Computed values

[r²SCAN] C5Hf2NbTi2 in Imm2, (001) biaxial strain, ε = +1%: volume per atom = 11.5 A^3/atom
[SevenNet-0 (machine-learned potential)] OSeZr in P4/nmm: volume per atom = 15.4 A^3/atom
[PBEsol+D3(BJ)] Ag2Se in Pn-3m: volume per atom = 28.1 A^3/atom [expt.: Ag2Se (P212121): volume = 19.86 Å³/atom (290 K, diffraction)]
[GGA-PBEsol] C5HfNb2Ta2 in P1, Cm ordering: volume per atom = 11.2 A^3/atom
[MACE-MPA-0 (machine-learned potential)] SnGe3Si2N8 in Pm, +1.6% uniaxial strain along [100]: volume per atom = 12.7 A^3/atom
[GGA-PBEsol] PX-phase O3PbTi, (001) biaxial strain, ε = +1.5%: volume per atom = 14.8 A^3/atom [expt.: unstrained O3PbTi (I4/m): volume = 14.65 Å³/atom (293 K, diffraction)]
[MACE-MPA-0 (machine-learned potential)] Hf2O6Zr in Immm: volume per atom = 11.1 A^3/atom
[PBE+D3(BJ)] AgAuClI in Pmm2: volume per atom = 25.6 A^3/atom